Q: What does HSE06 give for SnSb4Se7 (P21/m)?
A: The calculated widest gap near the Fermi level is 0.691 eV and the calculated gap between filled and empty levels is 0.691 eV.

Task: estimate the r²SCAN+SOC result for the (101) tetragonal Cs2Ga3 surface (I4/mmm, No. 139) (17.3 Å film) (remark: doubtful: it includes the strain energy of another functional's geometry).
Answer: surface energy 0.1 J/m²

Q: What does HSE06 give for the (110) orthorhombic Ta2Ni5 surface (Ibam, No. 72) (11.0 Å film)?
A: The density of states within about 0.2 eV of the Fermi level is 0.454 states/eV per atom.

Task: estimate the HSE06 result for the point defect V_K^{0} (14-fold site) in rhombohedral K3Cu3As2 (R-3m, No. 166) (32-atom cell, from the pure elements) (remark: doubtful: it includes the strain energy of another functional's geometry).
Answer: formation energy 2.1 eV

Q: What does PBEsol give for Ag5Cu (Amm2)?
A: The volume is 16 Å³ per atom.

Q: What does r²SCAN+rVV10 give for the point defect Nb_Ti (site 3 of 3) in rhombohedral CrTi3TaC5 (R3m, No. 160) (1 in 12)?
A: The density of states within about 0.4 eV of the Fermi level is 0.280 states/eV per atom, the spin polarisation near the Fermi level is 34.82 %, the net spin moment of the cell is 9.432 μB and the largest spin moment on one atom is 2.195 μB.

Q: What does r²SCAN+rVV10 give for Pt substituting for Rh in MnRh2S4 (I41/amd) (1 in 8) (remark: doubtful)?
A: The net spin moment of the cell is 0.192 μB and the largest spin moment on one atom is 4.127 μB.

Q: What does PBEsol give for the (100) tetragonal CaPd4In2 surface (I4/mcm, No. 140) (7.9 Å film) (remark: doubtful)?
A: The density of states within about 0.2 eV of the Fermi level is 0.481 states/eV per atom.

Task: estimate the r²SCAN result for the (110) tetragonal Ir2PtNiAl4 surface (P4mm, No. 99) (4.2 Å film).
Answer: surface energy 2.0 J/m²

Task: estimate the SevenNet-0 (machine-learned potential) result for the point defect Vac_Nb^{0} in tetragonal Nb2VW (P4/mmm, No. 123) (32-atom cell, from the pure elements) (remark: not the ground state).
Answer: formation energy 3.2 eV

Q: What does r²SCAN give for X2-Y2SiO5?
A: The lattice constant a is 14.44 Å, the lattice constant b is 6.741 Å, the lattice constant c is 10.43 Å and the β of the conventional cell is 122.2 °.
Measurements on it find a = 14.406, b = 6.728, c = 10.421 Å (diffraction, on the paper's own axes).

Task: estimate the HSE06 result for the point defect Pt_Pd^{0} (14-fold site) in monoclinic BaPt4Pd8 (C2/m, No. 12) (26-atom cell, from the pure elements) (remark: doubtful: it includes the strain energy of another functional's geometry).
Answer: formation energy 0.2 eV